DFT (PBE) gives tetragonal Ga4Al2P3Sb3 [P-4m2] (+2.4% uniaxial strain along [110]) a lattice constant a of 4.177 Å, a unit-cell edge length c of 17.48 Å, a D_calc of 4.308 g/cm^3, a mean nearest-neighbour distance of 2.503 Å, a minimum first-shell distance around Al of 2.448 Å and a maximum first-shell Al–neighbour separation r_max of 2.645 Å.
DFT (PBEsol) predicts that In3GaN3As [P3m1] (+1% biaxial strain in the (11-20) plane) has a lattice constant a of 3.586 Å, a unit-cell edge length c of 12.43 Å, a D_calc of 6.447 g/cm^3, a mean nearest-neighbour distance of 2.190 Å, a minimum first-shell distance around N of 2.099 Å and a maximum first-shell N–neighbour separation r_max of 2.217 Å.
PBE+U predicts that tetragonal LiZnCoF6 [P42nm] has a lattice constant a of 4.675 Å and a unit-cell edge length c of 9.325 Å.
r2SCAN meta-GGA gives monoclinic ThTi2O6 [C2/c] (-0.5% uniaxial strain along [010]) a lattice constant a of 10.83 Å, a length of lattice vector b of 8.551 Å, a unit-cell edge length c of 5.209 Å, a D_calc of 6.437 g/cm^3, a mean nearest-neighbour distance of 1.957 Å and a minimum first-shell distance around Ti of 1.862 Å. In the lab, ThTi2O6 (C2/c) shows a = 10.799, b = 8.57, c = 5.192 Å (single crystal, single-crystal XRD, on the paper's own axes). In the lab, unstrained ThTi2O6 (α, C2/c) shows a density of 6.462 g/cm³ (single crystal, from lattice constants, X-ray).
r2SCAN meta-GGA predicts that monoclinic ZrNbRu2Si2 [Pm] has a lattice constant a of 6.553 Å, a length of lattice vector b of 3.754 Å, a unit-cell edge length c of 11.19 Å, a D_calc of 8.011 g/cm^3, a mean nearest-neighbour distance of 2.539 Å and a lattice angle β of the conventional cell of 90.40 deg.
DFT (PBEsol) gives monoclinic ordered Li2Mg0.5Zn0.5Si0.5Ge0.5O4 [Pm] (at 4.5 GPa) a lattice constant a of 4.880 Å, a length of lattice vector b of 6.131 Å, a unit-cell edge length c of 5.338 Å, a D_calc of 3.599 g/cm^3, a mean nearest-neighbour distance of 1.778 Å and a minimum first-shell distance around Ge of 1.751 Å.
r2SCAN meta-GGA gives monoclinic InGa2Al3N6 [Cm] (+1% uniaxial strain along [001]) a lattice constant a of 16.66 Å, a length of lattice vector b of 3.185 Å, a unit-cell edge length c of 5.245 Å, a D_calc of 5.004 g/cm^3, a mean nearest-neighbour distance of 1.916 Å and a minimum first-shell distance around N of 1.854 Å.
r2SCAN meta-GGA predicts that orthorhombic TaNbSe5 [Cmcm] (at 2 GPa) has a lattice constant a of 9.607 Å, a length of lattice vector b of 11.42 Å, a unit-cell edge length c of 9.621 Å, a D_calc of 4.208 g/cm^3, a mean nearest-neighbour distance of 2.409 Å and a minimum first-shell distance around Nb of 2.364 Å.
r2SCAN meta-GGA predicts that CdZnSn4O10 [Amm2] has a lattice constant a of 10.54 Å, a length of lattice vector b of 3.939 Å, a unit-cell edge length c of 10.53 Å, a D_calc of 6.172 g/cm^3, a mean nearest-neighbour distance of 2.030 Å and a minimum first-shell distance around Cd of 2.145 Å.
DFT (PBEsol) predicts that Ti3VO6 [Pm] (+1% uniaxial strain along [010]) has a lattice constant a of 4.854 Å, a length of lattice vector b of 2.932 Å, a unit-cell edge length c of 7.604 Å, a D_calc of 4.605 g/cm^3, a mean nearest-neighbour distance of 1.973 Å and a minimum first-shell distance around O of 1.919 Å.
DFT (PBE) gives FeNi2O4 [Fd-3m] (remark: doubtful) a lattice constant a of 8.122 Å, a D_calc of 5.883 g/cm^3 and a mean nearest-neighbour distance of 1.872 Å.
DFT (PBEsol) gives orthorhombic ordered HfSn0.5Ge0.5O4 [Immm] (-1.2% uniaxial strain along [100]) a lattice constant a of 6.167 Å, a length of lattice vector b of 6.691 Å, a unit-cell edge length c of 6.717 Å, a D_calc of 8.103 g/cm^3, a mean nearest-neighbour distance of 1.971 Å and a minimum first-shell distance around Hf of 2.033 Å.